compound & space group & case & theory & remark & result & experimental value \\
\hline
Pb$_2$MgSe$_2$Te & Immm, #71 & - & r2SCAN & - & formation energy -0.79 eV atom⁻¹ & - \\
PbGeO$_2$ & Cm, #8 & 2 GPa & rev-vdW-DF2 & doubtful & directional harmonic mean hole mass ⟨1/m$_h$*⟩⁻¹ 2.646 m_0 & - \\
lonsdaleite (carbon) & - & 6 GPa & PBE0@PBE & - & computed energy gap 4.94 eV & C (diamond, Fd-3m) at ambient pressure: band gap 5.5 eV (298 K) \\
InGaAl3P5 & Imm2 & -2.4% biaxial strain in the (010) plane & PBEsol & - & directional harmonic mean hole mass ⟨1/m$_h$*⟩⁻¹ 0.300 m_0; strain-induced change in total energy 12.88 meV/atom; average in-plane normal stress (+ tensile, − compressive) -4.028 GPa & - \\
α-germanium selenide & - & +1.5% uniaxial deformation along [001], cell otherwise fixed & GW (G0W0@PBE) & - & computed energy gap 1.25 eV & unstrained GeSe (Pnma): band gap 1.2 eV (optical) \\
In3AlP3As & P3m1 & +1.5% uniaxial strain along [0001], other dimensions held & PBEsol & - & effective mass of electrons 0.05 m_0 & - \\
LaPd$_2$Ge$_2$ & I4/mmm, #139 & uniaxial strain ∥ [001]: -4.5% & PBEsol & - & volume 18.8 Å^3/atom & - \\
Ga$_2$AlNAs$_2$ & Pm, #6 & - & PBE & - & computed energy gap 0.00 eV & - \\
Ag2CuAl & P3m1 & - & MACE-MPA-0 (machine-learned potential) & - & B$_0$ 90 GPa & - \\
Cs$_4$SeS$_4$ & P$\bar{4}$3m, #215 & +4.5% equibiaxial strain in (111) & PBEsol & - & volume 38.5 Å^3/atom & - \\
InGaSe3 & - & sheet, +1% uniaxial strain in its plane, at right angles to a shortest lattice vector & LDA & doubtful & electron affinity (EA) 6.12 eV & - \\
CuFe$_5$Se$_6$ & P$\bar{3}$m1, #164 & uniaxial strain ∥ [11$\bar{2}$0]: -3% & RPBE & - & density of electronic states g(E) within roughly 0.4 eV on either side of the Fermi level 0.950 states/eV per atom; spin polarization near the Fermi level -30.90 %; largest atomic spin magnetic moment 2.142 Bohr magnetons & - \\
CaY2CrO6 & R-3 & - & PBEsol+U & - & volume 12.6 Å^3/atom & - \\
Cu3Al & P4/mmm & -4.5% uniaxial strain along [001] & PBEsol & - & volume 12.0 Å^3/atom & - \\
Cu$_3$In$_2$AlO$_6$ & C2/m, #12 & - & AM05 & - & Debye characteristic temperature from elastic data 380.9 K & - \\
zinc aluminate spinel & Fd$\bar{3}$m, #227 & uniaxial strain ∥ [001]: -2.4% & PBE & - & volume 9.7 Å^3/atom & unstrained ZnAl2O4 (Fd-3m): volume 9.44 Å³/atom (diffraction) \\
Ti$_3$MoIrCu$_5$ & Amm2, #38 & 8 GPa & r2SCAN & - & computed energy gap 0.00 eV & - \\
platinum diselenide & - & sheet, in-plane uniaxial ε = +1%, ⊥ shortest lattice translation, other dimensions kept constant & PET-OMAD-S (machine-learned potential) & - & strain-induced change in total energy 0.671 meV/atom; uniaxial membrane stress (negative in compression) 0.541 N/m & - \\
MnReS$_4$ & P$\bar{1}$, #2 & -2.25% uniaxial deformation along [001], cell otherwise fixed & PBE+D3(BJ) & doubtful & directional harmonic mean hole mass ⟨1/m$_h$*⟩⁻¹ 1.387 m_0 & - \\
InGa2AlAs4 & Pm & - & PET-OMAD-S (machine-learned potential) & - & formation energy -0.30 eV atom⁻¹ & - \\
L12 PtAu3 & Pm-3m & -0.5% uniaxial strain along [111] & r2SCAN & - & cell length a 4.076 angstrom; density 19.27 g/cm³; average nearest-neighbor distance 2.876 angstrom; minimum first-shell coordination distance d$_{min}$ of Pt 2.876 angstrom; maximum distance from Pt to its first-shell neighbors 2.889 angstrom; mean transverse strain ε$_{trans}$ 0.208 % & - \\
Ge5Si3 & P3m1 & +0.5% uniaxial strain along [11-20] & PW91 & - & strain-induced change in total energy 0.234 meV/atom; σ$_{uniaxial}$ (tensile > 0) 0.669 GPa & - \\
Cd2NF & R-3m & +0.5% uniaxial strain along [0001] & RPBE & - & volume 16.0 Å^3/atom & - \\
α-titanium & P6$_3$/mmc, #194 & +1.6% equibiaxial strain in (0001) & MEAM (force field) & - & strain-induced change in total energy 5.057 meV/atom; average in-plane normal stress (+ tensile, − compressive) 2.783 GPa & - \\
Ag2InSn & P4/mmm & +3% biaxial strain in the (001) plane, other dimensions held & PBEsol & doubtful & strain-induced change in total energy 17.91 meV/atom & - \\
HgMg$_2$SeTe$_2$ & I$\bar{4}$m2, #119 & - & PET-OMAD-S (machine-learned potential) & - & elastic tensor component C$_{44}$ 16.84 GPa; Poisson's ratio (Voigt–Reuss–Hill average) 0.373; longitudinal wave velocity of the polycrystalline aggregate 3.225 km/s; speed of sound (shear waves, polycrystal) 1.449 km/s; Debye characteristic temperature from elastic data 154.5 K & - \\
ordered Sc$_{0.625}$In$_{0.25}$Ga$_{0.125}$N & Cm, #8 & uniaxial strain ∥ [100]: +1.5% & PET-OMAD-S+D3(BJ) (machine-learned potential) & - & strain-induced change in total energy 2.692 meV/atom; σ$_{uniaxial}$ (tensile > 0) 5.240 GPa & - \\
LiAgCl$_2$ & R$\bar{3}$m, #166 & uniaxial strain ∥ [0001]: -2% & PBE0@PBE & - & computed direct band gap 5.300 eV & - \\
yttrium orthoaluminate & R$\bar{3}$c, #167 & - & PBE & - & volume 10.4 Å^3/atom & YAlO3 (P63/mmc): volume 12.34 Å³/atom (diffraction) \\
indium monotelluride & Fm$\bar{3}$m, #225 & +1% equibiaxial strain in (001) & r2SCAN & - & computed energy gap 0.00 eV & unstrained InTe (I4/mcm): band gap 0.22 eV (polycrystal, optical absorption) \\
magnesium metasilicate & R32, #155 & uniaxial strain ∥ [1$\bar{1}$00]: +2.4% & GW (G0W0@PBEsol) & - & computed energy gap 7.28 eV & unstrained MgSiO3 (enstatite, Pbca): band gap 8.8 eV (300 K, normal-incidence specular reflectance) \\
LaGa$_2$ & P6/mmm, #191 & - & revTPSS & - & density of electronic states g(E) within roughly 0.2 eV on either side of the Fermi level 0.533 states/eV per atom; mean Fermi velocity ⟨v$_F$⟩ 4.793 10⁵ m/s & - \\